Simulation summary

With HSE06, we obtain for GaO(OH) in R3m, rhombohedral a calculated band gap of 5.64 eV. Experiment gives GaO(OH) (α, orthorhombic, Pnma) an optical gap of 5.27 eV (direct allowed, sol-gel film on quartz annealed at 300 C, UV-VIS absorption).

Calculations on KCu4Si2 in R-3m, rhombohedral with r2SCAN+rVV10 yield a calculated band gap of 0.00 eV.

With DD-r2SCANH with spin-orbit coupling, we obtain for TaTl3Po4 in I-43m a calculated band gap of 1.08 eV.

With r²SCAN, we obtain for Ba2PaPuO6 in Fm-3m, cubic a calculated band gap of 0.81 eV.

Calculations on CsBrF in I4/mmm, tetragonal with r²SCAN yield a calculated band gap of 2.88 eV.

Calculations on Ca2BN2(N3) in P4/mmm, tetragonal with HSE06 yield a calculated band gap of 2.96 eV.

With r²SCAN, we obtain for L12 ZrRh3 a calculated band gap of 0.00 eV.

With HSE06, we obtain for LaYS3 in Pnma a calculated band gap of 1.60 eV. As measured, LaYS3 (P21/m) has a band gap of 2.0 eV (at an unstated temperature).

With G0W0 with spin-orbit coupling, we obtain for BaTa2O6 in P4/mmm, tetragonal a calculated band gap of 3.85 eV. Experimentally, BaTa2O6 (orthorhombic) has a band gap of 4.1 eV.

With HSE06, we obtain for Mg2BN2H in C2/m, monoclinic a calculated band gap of 4.35 eV.

Calculations on KLi2P in Pmmn, orthorhombic with HSE06 yield a calculated band gap of 1.69 eV.

Calculations on Tl3W2Cl9 in R3m, rhombohedral with r2SCAN+U yield a calculated band gap of 3.31 eV.

With HSE06, we obtain for Cs2ZrSb2 in Ibam, orthorhombic a calculated band gap of 0.82 eV.

Calculations on UNpCl8 in I-4, tetragonal with r2SCAN+U yield a calculated band gap of 1.18 eV.

With PBE, we obtain for MnCo2Ga2 in P-3m1, trigonal a calculated band gap of 0.00 eV.

Calculations on Li3AlS3 in Cc, monoclinic with r2SCAN+rVV10 yield a calculated band gap of 4.44 eV.

Calculations on Mg2H3(BH4) in C2, monoclinic with HSE06 yield a calculated band gap of 4.50 eV.

With HSE06, we obtain for NbNCl2 in P21/m a calculated band gap of 3.03 eV.

Calculations on MgF2 in I4/mmm, tetragonal with HSE06 yield a calculated band gap of 8.65 eV. In experiments on MgF2 (P42/mnm), the optical gap is 11.8 eV (single crystal, approximate one-photon absorption edge).

Calculations on TlTaO3 in Pm-3m, cubic with HSE06 yield a calculated band gap of 1.47 eV.

With r²SCAN, we obtain for CsBSe3 in P21/c a calculated band gap of 2.02 eV.

Calculations on Cr3Ni3SiP2 in P-62m, hexagonal with r²SCAN yield a calculated band gap of 0.00 eV.

Calculations on Li4BeO3 in Cccm, orthorhombic with r²SCAN yield a calculated band gap of 6.12 eV.

Calculations on Li2CuN in P63/mmc with HSE06 yield a calculated band gap of 0.58 eV.

Calculations on TiVSn in P-3m1, trigonal with PBE yield a calculated band gap of 0.00 eV.

Calculations on KVF6 in Fm-3m, cubic with r²SCAN yield a calculated band gap of 3.76 eV.

Calculations on YSiF in Cmcm, orthorhombic with HSE06 yield a calculated band gap of 0.00 eV.

Calculations on hexagonal CdS with r2SCAN+rVV10 yield a calculated band gap of 1.61 eV. In the lab, it shows a band gap of 2.58 eV (at 1.3 K).

Calculations on Cu3ZnO4(AsO4) in R3m, rhombohedral with r²SCAN yield a calculated band gap of 0.43 eV.

Calculations on PbCu2Pd4O8 in I4/mmm, tetragonal with r²SCAN yield a calculated band gap of 0.64 eV.

With r2SCANh, we obtain for Cs2TiSn3O9 in P63/m, hexagonal a calculated band gap of 3.54 eV.

Calculations on PrMg2PdSn in I4/mmm with PBEsol (remark: 4f levels left out) yield a calculated band gap of 0.00 eV.